Simulation summary

cesium potassium rhodium fluoride CsKRhF₆ [P3m1, no. 156] by hybrid DFT (HSE06) => maximum site-projected spin moment 0.806 μB
Ca₃HfTiMnO₉ [P3m1, no. 156] by DFT (PBEsol) => maximum site-projected spin moment 2.613 μB
gold manganese sulfide AuMnS₂ [P2/c, no. 13] by hybrid DFT (HSE06) => maximum site-projected spin moment 2.134 μB
intermetallic NbAu₆Ni [P4/mmm, no. 123] by vdW-DF2 (remark: doubtful: a missing or small moment may come from starting with too little spin, or none) => maximum site-projected spin moment 0.000 μB
magnesium manganese nitride Mg₂MnN₃ [P1̄, no. 2], -2% uniaxial strain along [001] by DFT (r2SCAN) => maximum site-projected spin moment 1.390 μB
copper chromium bromide Cu₂CrBr₆ [R3, no. 146], on the lattice of Cu2CrCl6 by hybrid DFT (HSE06) => maximum site-projected spin moment 3.018 μB
Pb₂CoTeO₆ [R3̄, no. 148], +1.2% uniaxial strain along [0001] by hybrid DFT (HSE06) => maximum site-projected spin moment 2.749 μB, strain energy per atom 0.899 meV/atom, uniaxial stress (tension positive) 1.984 GPa; vs experimental value: Pb2CoTeO6 (P21/c): ordered moment 2.43 μB (for Co, at 5 K, by neutron diffraction, on a powder)
NdSH [P4/nmm, no. 129] by DFT (r2SCAN) => maximum site-projected spin moment 2.716 μB
rubidium manganese vanadium fluoride RbMnVF₆ [P312, no. 149], on the lattice of KMnVF6 by DFT (r2SCAN) => maximum site-projected spin moment 4.571 μB
chromium hafnium niobium nitride CrHf₂NbN₄ [I4̄m2, no. 119] by hybrid DFT (HSE06) => maximum site-projected spin moment 3.314 μB
rubidium cobalt fluoride Rb₂CoF₆ [Fm3̄m, no. 225], -3.6% uniaxial strain along [001] by DFT (r2SCAN) => maximum site-projected spin moment 3.464 μB, strain energy per atom 1.427 meV/atom, uniaxial stress (tension positive) -0.734 GPa
MnS₆F₂ [C2/m, no. 12], spins alternating (010) planes by DD-r²SCANH => maximum site-projected spin moment 4.621 μB
MgFeCu2N [P4/mmm] by DFT (r2SCAN) (remark: doubtful: two programs disagree under PBEsol) => maximum site-projected spin moment 2.395 μB
RbGdSeS [P2/m, no. 10], on the lattice of CsGdSeS by LDA+U+SOC => maximum site-projected spin moment 6.835 μB, maximum absolute local orbital moment 0.013 μB
VSe (vanadium(II) selenide) [P6₃/mmc, no. 194], -1.2% biaxial strain in the (10-10) plane by hybrid DFT (HSE06) (remark: not the ground state) => maximum site-projected spin moment 2.723 μB
C₁₂H₁₂Br₂Cl₂CuN₂ [P1̄, no. 2], +3% biaxial strain in the (001) plane, other dimensions held by r²SCAN+D4 => maximum site-projected spin moment 0.547 μB